{"formula": "Zn₆S₂Se₃Te", "sg": "P3m1", "case": "As_Se (site 1 of 3), 1 in 9", "xc": "LDA", "remark": "doubtful", "net spin moment of the cell [μB]": 0.000, "largest spin moment on one atom [μB]": 0.000}
{"formula": "Hg₅SSe₂Te₂", "sg": "R3m", "xc": "Stillinger-Weber (force field)", "remark": "without LO-TO splitting", "highest zone-center phonon [cm-1]": 325}
{"formula": "wurtzite carborundum", "case": "Bi_Si, 1 in 18", "xc": "LDA", "remark": "doubtful: the moment doesn't fit the electron count, so bands are partly filled on this k-mesh", "calculated widest gap near the Fermi level [eV]": 1.646, "calculated gap between filled and empty levels [eV]": 0.000, "experimental value": "undoped SiC (2H, P63mc): band gap 3.3 eV"}
{"formula": "In₃Al₂P₂As₃", "sg": "R3m", "xc": "PBEsol", "calculated smallest direct gap [eV]": 0.589}
{"formula": "anatase-type zirconium oxide", "case": "(001) surface plane, 8.1 Å film", "xc": "PBE", "electron affinity [eV]": 2.69, "experimental value": "ZrO2 (phase not stated): electron affinity 2.4 eV"}
{"formula": "marcasite-type FeSe2", "sg": "Pnnm", "case": "(100) surface, 7.1 Å film", "xc": "PBEsol", "remark": "doubtful", "surface energy [J/m2]": 1.77}
{"formula": "Ca₄SnPbO₈", "sg": "P2/m", "xc": "PBEsol", "remark": "doubtful: it includes the strain energy of another functional's geometry", "energy of mixing from Ca2PbO4 and Ca2SnO4 in the Pbam structure [meV/atom]": 3.237}
{"formula": "InAl2P3", "sg": "P3m1", "case": "neutral Al vacancy (site 2 of 2), 24-atom cell", "xc": "PBE", "mean outward shift of the defect site's first shell of neighbours [Å]": 0.064, "largest shift of a host atom [Å]": 0.115}
{"formula": "SiGe", "sg": "Pmma", "case": "(100) surface plane, 15.8 Å film, hydrogen-capped", "xc": "HSE06@PBE", "electron affinity [eV]": 3.43}
{"formula": "ferroelectric LN", "case": "(112̄0) surface plane, 5.1 Å film", "xc": "PET-MAD-S 1.6 (machine-learned potential)", "surface energy [J/m2]": 1.04}
{"formula": "NbMoS₂Se₂", "sg": "P6̄m2", "case": "Vac_Mo×, 24-atom cell, from the pure elements", "xc": "optB88-vdW", "remark": "doubtful: it includes the strain energy of another functional's geometry", "formation energy [eV]": 4.61}
{"formula": "W₄MoN₅", "sg": "Amm2", "xc": "PBE", "lattice constant a [Å]": 2.901, "lattice constant b [Å]": 2.871, "lattice constant c [Å]": 24.84}
{"formula": "RuWO₅", "sg": "Amm2", "case": "F_O (next to 2 Ru and 1 W), 10% F", "xc": "PBEsol", "lattice constant a [Å]": 3.731, "lattice constant b [Å]": 3.929, "lattice constant c [Å]": 12.41, "mean distance from the doped site to its 3 nearest neighbours [Å]": 2.133, "change in volume per atom [%]": 1.502}
{"formula": "α-cristobalite GeO2", "sg": "P41212", "xc": "PBEsol", "volume [Å³/atom]": 14.7, "experimental value": "GeO2 (P42/mnm): volume 9.26 Å³/atom (diffraction)"}
{"formula": "CuPt-ordered InGaP₂", "sg": "R3m", "case": "(112̄0) surface plane, 8.1 Å film", "xc": "PW91", "calculated smallest direct gap [eV]": 1.627, "experimental value": "bulk InGaP2 (CuPt-ordered, R3m): band gap 1.8 eV (298 K, spontaneously ordered sample, approximate value)"}
{"formula": "scheelite-type LuVO4", "sg": "I41/a", "case": "(001) surface, 11.0 Å film", "xc": "PBE", "electron affinity [eV]": 4.83}